trigonal LiNiAmF6 [P-31c] / r2SCAN+U / site moments (Ni): -1.75 μB / site moments (Am): 5.42 μB / site moments (F): -0.03 μB
trigonal CePuPBr2 [P3m1] / r2SCAN+rVV10 / site moments (Ce): -0.93 μB / site moments (Pu): 4.93 μB / site moments (P): -0.05 μB
monoclinic Ba2CuMn2F14 [C2/c] / r2SCAN+U / site moments (Cu): -0.77 μB / site moments (Mn): 2.46 μB
monoclinic Na2NpO2Cl4 [C2/m] / r2SCAN / site moments (Np): 0.80 μB / site moments (O): -0.04 μB
monoclinic YMn2B2 [C2/c] / r2SCAN / site moments (Y): -0.04 μB / site moments (Mn): 2.49 μB / site moments (B): -0.10 μB
monoclinic Ni2Pd6Pt [C2/m] / r2SCAN / site moments (Ni): 1.18 μB / site moments (Pt): 0.33 μB
cubic V6CrGa [Pm-3] / r2SCAN / site moments (V): -0.23 μB / site moments (Cr): 1.83 μB
monoclinic Rb3Tl2NpSe6 [C2/m] / r2SCAN+rVV10 / site moments (Tl): 0.04 μB / site moments (Np): 3.08 μB
trigonal NaBaPuCl6 [P-31c] / r2SCAN+rVV10 / site moments (Pu): 4.71 μB
monoclinic InTaVO6 [C2/c] / r2SCAN+U / site moments (V): 0.79 μB
monoclinic SrCuMnSe3 [P21/m] / r2SCAN / site moments (Cu): -0.08 μB / site moments (Mn): 4.04 μB
orthorhombic K2Hg2F7 [Cmmm] / r2SCAN / site moments (Hg): 0.15 μB
cubic Cs2MoCl6 [Fm-3m] / r2SCAN+U+rVV10 / site moments (Mo): 1.45 μB
orthorhombic YAm2O6 [Immm] / r2SCAN / site moments (Am): 4.58 μB
Ba2NiOsO6 [Fm-3m] / r2SCAN+U / site moments (Ni): 1.75 μB / site moments (Os): 0.91 μB / site moments (O): 0.11 μB [experiment: ordered moment = 2.13 μB (for Ni, 5 K, neutron powder diffraction in 45 kOe), ordered moment = 0.97 μB (for Os, 5 K, neutron powder diffraction in 45 kOe)]
rhombohedral CsNa2PuI6 [R3] / r2SCAN+rVV10 / site moments (Pu): 4.93 μB
FeRh2B [Pnma] / r2SCAN / site moments (Fe): 3.27 μB / site moments (Rh): 0.51 μB / site moments (B): -0.05 μB
cubic Co10B3Sb [Fm-3m] / r2SCAN / site moments (B): -0.09 μB
tetragonal Gd2Cu2Cd [P4/mbm] / r2SCAN / site moments (Gd): 7.18 μB
triclinic C6H16Cl6N4O4Re [P-1] / r2SCAN+rVV10 / site moments (Re): 1.82 μB
monoclinic Ca2CrRhO6 [P21/c] / r2SCAN+U / site moments (Cr): 2.02 μB / site moments (Rh): -0.61 μB
Tl3Ce3VSe8 [R-3m] / r2SCAN+rVV10 / site moments (Ce): 0.75 μB / site moments (V): 1.87 μB
orthorhombic TaV5Cr6 [Cmmm] / r2SCAN / site moments (Ta): -0.18 μB
tetragonal LaCoNiP2 [I-4m2] / r2SCAN / site moments (La): 0.03 μB / site moments (Co): 1.20 μB / site moments (Ni): 0.38 μB / site moments (P): 0.04 μB